Pd6AuIn8 (R-3), (10-11) surface, 12.5 Å film by BEEF-vdW → density of states within about 0.2 eV of the Fermi level 0.472 states/eV per atom
WIrRh2 (Amm2) by PBEsol → density of states within about 0.4 eV of the Fermi level 0.660 states/eV per atom
Ba10AsP5 (Amm2) by r²SCAN → volume 36.2 Å³/atom
In3Ga2N5 (I-4m2), Ge_{Ga} defect, sublattice concentration 1/10 by PBEsol → substitution energy 0.76 eV
W2Mo3S4Se6 (Cm) by PET-OMat-S+D3(BJ) (machine-learned potential) → bulk modulus 56 GPa
Pt4Pd5In4 (P-1), neutral v_{Pd} defect (site 3 of 3), 26 atoms/cell by HSE06 → density of states within about 0.4 eV of the Fermi level 0.329 states/eV per atom
ScZrTi2P2 (I4mm), neutral P vacancy (next to 4 Sc, 4 Ti and 1 Zr), 30-atom cell by PBEsol+DMFT → largest lasting moment of a d shell in the paramagnet 0.249 μB, largest instantaneous moment of a d shell 1.663 μB
Ti2MoCu(110) slab (P4/mmm), film thickness 4.5 Å by r2SCAN+SOC → density of states within about 0.2 eV of the Fermi level 0.931 states/eV per atom
vanadium metal (V) (Im-3m) by r2SCAN+rVV10 → density of states within about 0.4 eV of the Fermi level 1.595 states/eV per atom
Bi2Sb4STe8 (Cm) by HSE06+D3 → lattice constant a 20.67 Å, lattice constant b 4.247 Å, lattice constant c 14.20 Å, density 6.747 g/cm³, mean distance to the nearest neighbour 2.970 Å, β of the conventional cell 129.4 °
1T-SiTe2 (P-3m1), Re substituting for Si, 25% Re by r²SCAN → density of states within about 0.4 eV of the Fermi level 0.615 states/eV per atom
double perovskite Ba2YOsO6 by r²SCAN (remark: not the ground state; doubtful: differences from other cells or methods may come from unequal k-meshes, smearings or other settings) → largest spin moment on one atom 1.379 μB; vs experiment: ordered moment = 1.65 μB (for Os, at 3.5 K, by neutron diffraction, on a powder)
La6SbTe3S2(010) slab (C2/m), film thickness 6.5 Å by HSE06 → calculated band gap 0.00 eV
Na2PdNiO4 (P2/m), Cu_{Pd} defect, 25% Cu doping by r²SCAN (remark: doubtful: two programs disagree under PBEsol) → density of states within about 0.4 eV of the Fermi level 0.186 states/eV per atom, net spin moment of the cell 8.985 μB
RuCo4Ag3 (P1) by PBEsol → net magnetic moment 0.89 μB/atom
TiMoSi(001) slab (Pnma), film thickness 8.0 Å by r2SCAN+D3(BJ)-ATM → work function 4.50 eV
monoclinic arsenic(III) telluride, Mn_{Te} defect (site 3 of 3), sublattice concentration 1/18 by DD-RSH-CAM (remark: doubtful) → calculated widest gap near the Fermi level 0.362 eV; vs experiment: undoped As2Te3 (C2/m): band gap = 1.0 eV (298 K)
Sr3ZnPtO6 (R-3c), Sb_{Pt} defect, sublattice concentration 1/4 by HSE06 → net spin moment of the cell 1 μB, largest spin moment on one atom 0.308 μB
A15 Cr3Rh (Pm-3n) by AM05 → density of states within about 0.4 eV of the Fermi level 1.447 states/eV per atom
Pd3Au2Al(010) slab (Cmmm), film thickness 6.2 Å by HSE06 (remark: doubtful: it includes the strain energy of another functional's geometry) → surface energy 1.40 J/m2
Zn2VO4(100) slab (C2/m), film thickness 5.1 Å by r²SCAN → electron affinity 3.95 eV
SrCaSi4 (I-4m2), Mg_{Ca} defect, sublattice concentration 1/5 by PBEsol → density of states within about 0.4 eV of the Fermi level 0.295 states/eV per atom
Co2Al (Cmmm) by PET-OMat-S (machine-learned potential) → lowest optical phonon at the zone centre (negative if imaginary) 92.52 cm⁻¹
Sc5InN6 (Pmmm) by HSE06 → calculated widest gap near the Fermi level 1.499 eV, calculated gap between filled and empty levels 1.499 eV
LaCu4Ga6 (P-6m2), Si_{Ga} defect (12-fold site), sublattice concentration 1/18 by optB88-vdW (remark: doubtful: it includes the strain energy of another functional's geometry) → substitution energy 0.67 eV
BaMg5Ga2 (Immm) by PBEsol (remark: without LO-TO splitting) → highest zone-center phonon frequency 281 cm-1
strontium tungsten oxide (SrWO4) (C2/c), Ag_{W} defect, sublattice concentration 1/4 by r2SCAN+D3(BJ) (remark: doubtful: it includes the strain energy of another functional's geometry) → substitution energy 14.59 eV
CaY2Pd (P4/mmm) by PBEsol → density of states within about 0.4 eV of the Fermi level 1.164 states/eV per atom
TiAgF6 (P-1), neutral Cu_{i} defect, 32 atoms/cell by PBE0 → calculated gap between filled and empty levels 0.625 eV, largest spin moment on one atom 0.837 μB
Ge5C (P-3m1), Si_{Ge} defect (site 4 of 5), sublattice concentration 1/40 by r2SCAN+rVV10 → calculated gap between filled and empty levels 0.000 eV
TiVFeCo (F-43m), neutral Va_{Fe} defect, 32 atoms/cell by PBEsol+DMFT → largest lasting moment of a d shell in the paramagnet 0.821 μB, largest instantaneous moment of a d shell 2.098 μB
Pd5CuIn4(110) slab (P4/mmm), film thickness 6.8 Å by HSE06 → work function 4.54 eV